Computed values

Calculations on WC-type NbN ((0001) in-plane biaxial strain of -2.4%) with MACE-MPA-0 (machine-learned potential) yield a volume of 10.6 Å^3/atom. Experiment gives unstrained NbN (P-6m2) a volume of 10.44 Å³/atom (diffraction).
With MACE-MPA-0 (machine-learned potential), we obtain for tetragonal NbAu (space group P4/nmm) a Hill shear modulus of 35.17 GPa, a Young's modulus (Voigt–Reuss–Hill average) of 97.35 GPa, an elastic constant C<sub>11</sub> of 190.1 GPa, an elastic constant C<sub>12</sub> of 138.6 GPa, an elastic constant C<sub>13</sub> of 126.7 GPa and an elastic constant C<sub>33</sub> of 137.9 GPa.
With PBE+D3(BJ), we obtain for monoclinic Mo<sub>4</sub>SSe<sub>7</sub> (space group Cm) a volume of 19.4 Å^3/atom.
Calculations on CuAuBrI (space group Pmm2) with PET-OMat-S (machine-learned potential) yield a lowest Γ-point phonon frequency excluding acoustic modes (imaginary reported as negative) of -31.36 1/cm.
With PBE, we obtain for an ultrathin sheet of NbSe<sub>2</sub> a work function of 5.54 eV.
Calculations on Ga2GeSiO7 (space group Cm) with LDA (remark: doubtful: it relaxed to a cell whose proportions differ from the given one's by over 8%) yield a ΔE<sub>f</sub> of -2.29 eV/atom.
With LDA, we obtain for orthorhombic Sc<sub>2</sub>ZrAs<sub>2</sub>Se<sub>2</sub> (space group Pmmm) ((010) in-plane biaxial strain of +4.5%) a density of states within about 0.2 eV of the Fermi energy of 0.469 states/eV per atom.
Calculations on rhombohedral BiAlO<sub>3</sub> with HSE06@PBE yield a calculated bandgap of 4.05 eV.
Calculations on tetragonal MgSn<sub>3</sub>O<sub>4</sub> (space group P4mm) with rVV10 yield a calculated density of 5.033 g/cc, a mean nearest-neighbor separation of 2.166 angstrom, an a-axis length of 3.907 angstrom, a c-axis lattice parameter of 9.606 angstrom and an average distance from the Mg site to its 4 nearest neighbors of 2.004 angstrom.
With PBE, we obtain for tetragonal Ca<sub>3</sub>BiVO<sub>7</sub> (space group I4mm) a net magnetic moment μ of 0.08 μB/atom.
With PBE, we obtain for Ta2W3 (space group C2/m) a volume of 16.7 Å^3/atom.
With EAM (force field), we obtain for FePdNi2 (space group R3m) (-3% uniaxial strain along [0001]) an energy difference ΔE with respect to the unstrained lattice of 7.688 meV atom⁻¹ and a stress along the uniaxial loading direction (positive for tension) of -6.744 GPa.
With MACE-MPA-0+D3(BJ) (machine-learned potential), we obtain for trigonal In<sub>4</sub>TeSe<sub>2</sub>S (space group P3m1) a bulk modulus of 29 GPa.
With PET-OMAD-S (machine-learned potential), we obtain for ZnHgSe2 (space group P-4m2) a lowest Γ-point phonon frequency excluding acoustic modes (imaginary reported as negative) of 34.47 1/cm.
With PET-MAD-S 1.6 (machine-learned potential), we obtain for trigonal TaNbMoP<sub>3</sub> (space group P3m1) ((0001) in-plane biaxial strain of +2%) an energy difference ΔE with respect to the unstrained lattice of 10.78 meV atom⁻¹ and a mean biaxial stress (tension positive) of 5.545 GPa.
Calculations on tetragonal Ru<sub>4</sub>Pt<sub>2</sub>NiAl<sub>7</sub> (space group P4mm) with r²SCAN yield a ΔE<sub>f</sub> of -0.86 eV/atom.
With PBE, we obtain for cubic NbW (space group Pm-3m) (at 12 GPa) a calculated density of 14.17 g/cc, a mean nearest-neighbor separation of 2.762 angstrom and a min. NN distance for W of 2.762 angstrom.
Calculations on orthorhombic Dy<sub>3</sub>Ni<sub>2</sub>Cd<sub>9</sub> (space group Immm) with PBE yield a volume of 21.9 Å^3/atom.
Calculations on 14H-SiC (space group P3m1) (at 5 GPa) with Vashishta (force field) yield a volume of 10.1 Å^3/atom. Experiment gives SiC (P3m1) at ambient pressure a volume of 10.35 Å³/atom (diffraction).
Calculations on monoclinic HfZr<sub>2</sub>Ti<sub>3</sub>N<sub>6</sub> (space group C2/m) with PBEsol yield a volume of 10.6 Å^3/atom.
Calculations on rhombohedral KLiNb<sub>2</sub>O<sub>6</sub> (space group R3) with HSE06@PBE yield a calculated bandgap of 5.98 eV.
Calculations on zinc blende CuBr (uniaxial strain ε = -0.8% along [110]) with PET-MAD-S 1.6 (machine-learned potential) yield a volume of 22.5 Å^3/atom. Measurements on unstrained CuBr (F-43m) find a volume of 23.09 Å³/atom (diffraction).
With r²SCAN, we obtain for cubic Ta (space group Im-3m) a volume of 18.1 Å^3/atom. Measurements on it find a volume of 18.01 Å³/atom (diffraction).
With PBE+D3(BJ), we obtain for trigonal InGa<sub>3</sub>Se<sub>3</sub>S (space group P3m1) (remark: without LO-TO splitting) a highest optical phonon frequency at Γ of 300 1/cm.
With SevenNet-l3i5 (machine-learned potential), we obtain for Pt5InSi (space group P4/mmm) a ΔE<sub>f</sub> of -0.55 eV/atom.
With HSE06@PBE, we obtain for rhombohedral LaBiAl<sub>2</sub>O<sub>6</sub> (space group R32) a calculated bandgap of 3.92 eV.
With PET-OMAD-S (machine-learned potential), we obtain for Co2InSb (space group C2/m) (-3% biaxial strain in the (100) plane) an energy difference ΔE with respect to the unstrained lattice of 21.65 meV atom⁻¹ and a mean biaxial stress (tension positive) of -7.182 GPa.
Calculations on GaAlO3 (space group Pm-3m) with PBE yield a ΔE<sub>f</sub> of -1.56 eV/atom.
With PBE, we obtain for trigonal PbHgSeTe (space group P3m1) (remark: without LO-TO splitting) a highest optical phonon frequency at Γ of 139 1/cm.
With r2SCAN+D3(BJ), we obtain for trigonal WMoS<sub>4</sub> (space group P-3m1) an a-axis length of 3.168 angstrom, a c-axis lattice parameter of 24.75 angstrom, a calculated density of 6.298 g/cc and a mean nearest-neighbor separation of 2.402 angstrom.
With PBEsol, we obtain for rhombohedral Mg<sub>4</sub>Zn<sub>3</sub>O<sub>7</sub> (space group R-3m) a m<sub>e</sub>* of 0.33 m_0.
With PBEsol, we obtain for rock salt AlN (ε<sub>biax</sub> = +2% in the (111) plane, all other strains zero) an energy difference ΔE with respect to the unstrained lattice of 14.24 meV atom⁻¹ and a mean biaxial stress (tension positive) of 13.42 GPa.